Computed values

At the HSE06 level, cubic strontium monoxide (#221) shows a computed least direct gap of 4.39 eV. As measured, SrO (Fm-3m) has a smallest direct gap of 5.79 eV (at X, at an unstated temperature, by optical measurements, on a single crystal).
According to r²SCAN, hexagonal TiPt$_{3}$ (#194) has a shear modulus of 97 GPa and a Young's modulus of 257 GPa.
At the r²SCAN level, tetragonal ScPt$_{5}$Ge (001) (#123) shows a work function of 4.84 eV.
According to HSEsol, triclinic TlMg$_{5}$Cd$_{3}$Se$_{9}$ (#1) has an energy of formation of -1.02 eV/atom.
At the r²SCAN level, monoclinic CaZnWO$_{5}$ (#14) shows a volume of 15.3 Å³/atom.
At the r2SCAN+rVV10 level, hexagonal WSi2 (P6222) shows a shear modulus of 169 GPa and a Young's modulus of 410 GPa. When WSi2 (I4/mmm) is measured, the shear modulus is 204 GPa and the Young's modulus is 468 GPa.
At the r²SCAN level, rhombohedral Zr$_{3}$WRe$_{5}$ (11-29) (#166) shows a surface energy of 3.02 J/m2.
According to r²SCAN, Nb8Au3N4 (R3m) has a computed band gap of 0.00 eV.
According to PET-MAD, the (130) surface of Mg2Pt5 (Ibam) has an adsorption energy of whole H2O by a learned potential, which relaxed the structures of -1.01 eV.
According to PBEsol, with faces that a learned potential relaxed and DFT didn't, KLa4In2N3 (R-3m) has a formation energy of a 5 nm particle, from slabs that a learned potential relaxed and DFT didn't of -0.784 eV per atom.
According to r2SCAN+rVV10, trigonal Dy$_{2}$CdO$_{2}$(BH$_{4}$)$_{2}$Br$_{2}$ (#147) has an energy of formation of -1.18 eV/atom.
At the r²SCAN level, BeCN2 (Pmma) shows a density of 2.15 g/cm³, an energy above competing phases of 95 meV/atom and a cohesive energy of 5.74 eV/atom.
According to r2SCAN+rVV10, monoclinic PaOI$_{3}$ (#12) has a density of 6.08 g/cm³, an energy above competing phases of -32 meV/atom and a cohesive energy of 4.71 eV/atom.
According to r²SCAN, hexagonal Mo$_{5}$N$_{6}$ (11-20) (#193) has a work function of 3.95 eV.
According to the study of doping limits (r2SCAN+rVV10, against HSE06's band edges), Cd4TeS3 (R3m) has a n-type doping limit below the conduction-band bottom of -0.53 eV and a p-type doping limit above the valence-band top of -0.72 eV.
According to r²SCAN, rhombohedral LiMoN$_{2}$ (#160) (remark: the magnetic order is undecided) has a largest atomic moment of 0.12 μB, a magnetisation of 0.09 T, a size of the spin polarisation at Fermi level of 32 % and a lead of parallel spins over the best other order of 2 meV per magnetic atom.
According to r2SCAN+rVV10, tetragonal Mg$_{2}$SnSiP$_{4}$ (102) (#82) has a surface energy of 0.98 J/m2.
According to r2SCANh, Ca5Pd7O12 (Pmma) has a computed band gap of 0.72 eV.
At the r²SCAN level, Sc2Fe (P-1) (remark: the magnetic order is undecided) shows a largest atomic moment of 2.31 μB, a magnetisation of 0.00 T, a size of the spin polarisation at Fermi level of 0.00 % and a lead of parallel spins over the best other order of -4 meV per magnetic atom.
At the HSE06 level, monoclinic LiInSi$_{2}$N$_{4}$ (#7) shows a computed least direct gap of 4.38 eV.
According to r²SCAN, orthorhombic Ti$_{2}$TaO$_{2}$N$_{3}$ (100) (#63) has a surface energy of 1.14 J/m2.
According to r²SCAN, tetragonal TaWCoTl (#139) has a density of 14.78 g/cm³, an energy above competing phases of 157 meV/atom, a cohesive energy of 5.63 eV/atom and a states at Fermi level of 0.41 per eV per atom.
According to HSE06, triclinic MgNb$_{4}$O$_{10}$ (#1) has a computed least direct gap of 1.32 eV.
At the r²SCAN level, monoclinic Sc$_{3}$Ag$_{2}$Zn$_{2}$ (#12) shows a net moment of 0.00 μB/atom.
At the HSE06 level, orthorhombic dibarium titanate (#62) shows a computed least direct gap of 5.74 eV, a computed band gap with spin-orbit coupling of 5.75 eV, a density of 5.16 g/cm³ and an energy above competing phases of 12 meV/atom. When Ba2TiO4 (P21/c) is measured, the density is 5.3 g/cm³ (pycnometric).
According to r²SCAN, tetragonal Zn$_{3}$BeAl$_{8}$O$_{16}$ (#115) has a volume of 9.1 Å³/atom.
According to r²SCAN, NaSc3B4Sb2 (P-3m1) has a volume of 15.3 Å³/atom.
According to HSE06, Zn2SnSiN4 (Pmn21) has a computed least direct gap of 2.59 eV, a density of 5.90 g/cm³ and an energy above competing phases of 34 meV/atom.
According to r2SCAN+rVV10, Be4Ga3Ge2As3Te4 (P2221) has a density of 5.18 g/cm³, an energy above competing phases of 45 meV/atom and a cohesive energy of 3.59 eV/atom.
According to r²SCAN, tetragonal MgTi$_{2}$ON$_{2}$ (#129) has a net moment of 0.00 μB/atom.
At the r2SCAN+rVV10 level, monoclinic CsTi$_{9}$N$_{12}$ (#12) shows a density of 4.22 g/cm³, an energy above competing phases of 77 meV/atom, a cohesive energy of 6.32 eV/atom and a states at Fermi level of 0.27 per eV per atom.
According to HSE06, tetragonal Lu$_{4}$Sc$_{4}$GaAl$_{7}$O$_{24}$ (#88) has a computed least direct gap of 6.15 eV, a density of 5.82 g/cm³ and an energy above competing phases of 27 meV/atom.